At the PBEsol level, Rb2LaBiTe4 (space group P2/m) (at 1 GPa) shows an atomic volume of 37.5 Å3/atom.
At the r2SCAN level, CaCu3Si2 (space group P6/mmm) shows an atomic volume of 15.0 Å3/atom.
According to PBEsol, Li3VO4 (space group C2/m) has an atomic volume of 8.2 Å3/atom. When Li3VO4 (Pmn21) is measured, the volume is 10.65 Å³/atom (diffraction).
According to r2SCAN, CaIrGaSn (space group Cmc2_1) (at 1.5 GPa) has an atomic volume of 20.2 Å3/atom.